monoclinic Sr2CaB2Se6 in C2/m by WC (remark: doubtful: it includes the strain energy of another functional's geometry) → formation enthalpy -1.06 eV per atom
rhombohedral NaLaIn2I6 in R3 by HSE06 (remark: doubtful: two programs disagree under PBEsol) → conduction-band effective mass 1.62 m_0
FeIrAs in P-62m by PBEsol+SOC → magnetic moment per atom 0.74 μB per atom
PtTl2F6 in P-3m1, -3% uniaxial strain along [1-100] by HSE06 → calculated smallest direct gap 3.854 eV, median photon energy of the optical transitions 8.518 eV
tetragonal MnPd3Ni12 in P4/mmm by r²SCAN → near-Fermi-level density of states (DOS, window half-width ≈ 0.4 eV) 1.000 states/eV per atom, spin polarization near E_F -69.70 %, shear modulus (VRH average) 90.74 GPa, VRH Young's modulus 236.4 GPa, elastic stiffness constant C11 277.8 GPa, elastic stiffness constant C12 165.9 GPa
CrGaB2O6 in R-3, +1.5% uniaxial strain along [0001] by PBEsol+DMFT → largest paramagnetic-state d-shell local moment at long times 2.967 μ_B, instantaneous d-shell moment (maximum over sites) 3.097 μ_B
SrIn2O4 in Ama2, +0.75% biaxial strain in the (001) plane by PET-OMAD-S+D3(BJ) (machine-learned potential) → mean atomic volume 17.1 Å^3/atom; vs observed: unstrained SrIn2O4 (Pnma): volume 13.10 Å³/atom (diffraction)
triclinic C8H6N2O2Se4 in P-1 by revPBE0 → calculated E_g 1.98 eV
orthorhombic FeCoMn in Pnma, -1% uniaxial strain along [010] by TM → near-Fermi-level density of states (DOS, window half-width ≈ 0.4 eV) 1.209 states/eV per atom
monoclinic ZrPtSe3Te in Cm, at 1 GPa by MGGAC → near-Fermi-level density of states (DOS, window half-width ≈ 0.2 eV) 0.122 states/eV per atom
rhombohedral CsLaSTe in R3m, -3.6% biaxial strain in the (0001) plane by HSE06 → a-axis lattice constant 4.354 Å, lattice constant c 26.20 Å, D_calc 4.998 g/cm^3, average nearest-neighbour interatomic distance 3.148 Å, minimum first-shell distance around La 2.903 Å, longest La–neighbour distance in the first coordination sphere 3.193 Å
tetragonal Cs2ScI5 in P4/mmm by r²SCAN (remark: doubtful) → reciprocal of the direction-averaged inverse hole effective mass 0.922 m_0